Computed values

TlPbPS₄ (Pnma), substitutional As impurity at the P site, 1 out of 4 | DFT-PBE (remark: doubtful) | calculated largest E_g near the Fermi energy 1.534 eV
Ga₄P₂AsSb (R3m) | MACE-MPA-0 (machine-learned potential) | Hill-averaged shear modulus G_H 33.33 GPa | Young's modulus E in the Hill approximation 85.42 GPa | elastic stiffness c11 111.2 GPa | elastic stiffness c12 41.32 GPa | elastic stiffness c13 38.32 GPa | elastic stiffness c33 128.4 GPa
Sr₂OS (R3̄m), (112̄0) slab, 5.9-Å-thick slab | DFT-PBEsol | ⟨d_NN⟩ 2.561 Å | separation of the film's two opposite outermost atomic planes 4.494 Å | minimum nearest-neighbour distance 2.374 Å
Ba₃Zr₂SnO₉ (Cmmm) | PW91 (remark: doubtful: it includes the strain energy of another functional's geometry) | formation energy per atom -3.04 eV atom⁻¹
ordered W₀.₅Mo₀.₅O₃ (Pmc2₁), 2D sheet, 2 layers thick | HSE06@PBE (remark: doubtful) | CBM depth below vacuum 6.43 eV
Mg₃CdH₅F₃ (Amm2) | DFT-PBEsol | density 3.128 g/cm3 | ⟨d_NN⟩ 1.943 Å | unit-cell parameter a 6.044 Å | cell parameter along the b axis 6.473 Å | lattice constant c 6.713 Å | average distance d_avg from F to the 3 nearest atoms 2.039 Å
Li₃Sb (P6₃/mmc), (112̄0) slab, 4.6-Å-thick slab | DFT (LDA) | E_surf 0.58 J m-2
InGaS₃ (Cm), (010) slab, 5.8-Å-thick slab | PBE+D3(BJ) | calculated min. direct gap 1.978 eV; vs measured: bulk InGaS3 (P61): band gap 2.73 eV (imaging spectroscopic ellipsometry)
InGa₄AlSb₆ (R3), neutral interstitial Cu, pure-element reservoirs, 24-atom supercell | DFT-PBEsol (remark: doubtful) | formation enthalpy 1.26 eV
ordered Cs₀.₅K₀.₅Cl (P4/mmm) | GW (G₀W₀@PBE) | calculated band-gap energy 7.42 eV
SnZnS₂, substitutional In impurity at the Sn site in a sheet, with 11.1% indium | DFT-PBE | net μ_spin per cell 1 Bohr magnetons | highest spin magnetic moment among all atomic sites 0.202 Bohr magnetons
ordered Ga₀.₇₅Al₀.₂₅As (Cm), (010) slab, 8.2-Å-thick slab | DFT-PBE | ⟨d_NN⟩ 2.474 Å | separation of the film's two opposite outermost atomic planes 6.641 Å | minimum nearest-neighbour distance 2.450 Å